| Crystal | Space group | Case | Functional | Remark | Result | experiment |
|---|---|---|---|---|---|---|
| LiScTe2 | I4_1/amd | - | r²SCAN | - | ε∞ 10.02; lowest optical phonon frequency 51 cm^-1; highest zone-centre vibrational frequency including the LO shift 271 cm^-1; maximum principal refractive index n_max 3.20; maximum principal value of the scandium Born effective charge tensor 4.84 e | - |
| ReIn3P2 | P-6m2 | - | r2SCAN+rVV10 | - | width of the spectral range with hyperbolic behavior 0.39 eV; C*ab 2; L* 83; a* 2; b* 0.00; smallest principal value of ħω_p 2.18 eV | - |
| YHI2 | P3m1 | - | r2SCAN+D4 | - | volume per atom 27 A^3/atom | - |
| Sr2H2ICl | P4mm | - | HSE | - | calculated smallest direct gap 4.99 eV | - |
| Cs2OsO4 | P2_1/c | - | r²SCAN | - | density ρ 5.32 g/cm³; cohesive energy per atom 4.50 eV atom⁻¹ | - |
| Nb2BeB2 | Cmcm | - | r²SCAN | - | magnetic moment per atom 0.0 μB per atom | - |
| ThSe2 | Amm2 | - | r²SCAN | without LO-TO splitting | ω_max(Γ) 213 cm^-1 | - |
| Sc2O2Se | P-3m1 | - | HSE | - | calculated smallest direct gap 2.91 eV | - |
| Sr3SnS4 | R3m | - | G0W0 with spin-orbit coupling | - | calculated E_gap 1.9 eV | - |
| NaInO2 | R-3m | - | r²SCAN | - | calculated E_gap 2.7 eV | optical gap = 3.85 eV (from a Tauc plot, at an unstated temperature, by diffuse reflectance, on a powder) |
| Sr5Cu6ThO12 | C2/m | - | r2SCAN+rVV10 | - | spectral width of the transparent region above the lowest plasmon frequency 0.00 eV; width of the spectral range with hyperbolic behavior 1.45 eV; C*ab 15; L* 41; a* 11; b* -10 | - |
| LuScOsPt | F-43m | - | GGA-PBEsol | - | density ρ 14.36 g/cm³; DOS at EF 0.25 per eV per atom | - |
| HgAlF4 | C2/m | - | HSE | - | calculated E_gap 4.5 eV | - |
| Ba2BiSbBr2 | P-4m2 | - | r2SCAN+rVV10 | - | volume per atom 34 A^3/atom | - |
| TlBi3O4Br2 | Amm2 | - | r²SCAN | without LO-TO splitting | ω_max(Γ) 540 cm^-1 | - |
| FeNi2P2 | C2/m | - | r²SCAN | - | density ρ 6.40 g/cm³; energy above the lowest-energy combination of other phases 293 meV per atom; cohesive energy per atom 4.35 eV atom⁻¹; DOS at EF 0.39 per eV per atom | - |
| Na3VSe3S | R3c | - | r2SCAN+rVV10 | - | enthalpy of formation -1.1 eV atom⁻¹ | - |
| Cs2AgAlF6 | R-3m | - | r2SCAN+rVV10 | - | magnetic moment per atom 0.0 μB per atom | - |
| C49 HfSi2 | - | - | r²SCAN | - | volume per atom 16 A^3/atom | volume = 16.23 Å³/atom (diffraction) |
| Ir2TaGa | I4/mmm | - | r²SCAN | - | enthalpy of formation -0.7 eV atom⁻¹ | - |
| Ca4In2N | I41/amd | - | r2SCAN+rVV10, from the optical spectrum | - | free-carrier plasma energy 2.60 eV | - |
| Na2CrSe2 | Ibam | - | r2SCAN+rVV10 | - | density ρ 3.59 g/cm³; energy above the lowest-energy combination of other phases 123 meV per atom; cohesive energy per atom 3.25 eV atom⁻¹ | - |
| ScSBr | Cmcm | - | r2SCAN with independent particles and HSE06's gap, at long wavelengths | - | zero-frequency birefringence at the independent-particle level 0.145; n(0) (IPA) 2.14 | - |
| Mg6SbPN2 | Fm-3m | - | r²SCAN | - | magnetic moment per atom 0.0 μB per atom | - |
| Ni3Ga2Al | P6/mmm | - | r²SCAN | - | enthalpy of formation -0.4 eV atom⁻¹ | - |
| Cs2BeH4 | C2/m | - | r2SCAN+rVV10 | - | volume per atom 19 A^3/atom | - |
| CaPd2Ge2 | I4/mmm | - | GGA-PBEsol | - | volume per atom 18 A^3/atom | - |
| LaGaO3 | Pm-3m | - | a calculation of effective masses (r2SCAN on HSE06's structure, without spin-orbit coupling) | - | average hole effective mass 1.55 m₀; conduction-band density of states effective mass 1.00 m₀; electron effective mass in the lightest direction 0.65 m₀; largest principal value of the conduction-band effective mass tensor 0.65 m₀; energy of the next band above the CBM at the same k-point, relative to the CBM 0.00 eV; m*_DOS,h 13.18 m₀ | - |
| Pd6In2B | Fm-3m | - | r²SCAN | - | magnetic moment per atom 0.0 μB per atom | - |
| RbK(IO3)2 | Pm | - | HSE | - | calculated smallest direct gap 3.83 eV | - |
| NaLaPdO3 | C2/m | - | r²SCAN | - | density ρ 6.17 g/cm³; energy above the lowest-energy combination of other phases 39 meV per atom; cohesive energy per atom 5.08 eV atom⁻¹ | - |
| K4MgMoN4 | I222 | gap: HSE06, wavelength: 589, thickness: 500 | PBEsol with independent particles and HSE06's gap, at 589 nm | - | refractive index n at 589 nm (below the direct band gap) 2.22; double refraction at 589 nm (if that is longer than the direct-gap wavelength) 0.263 | - |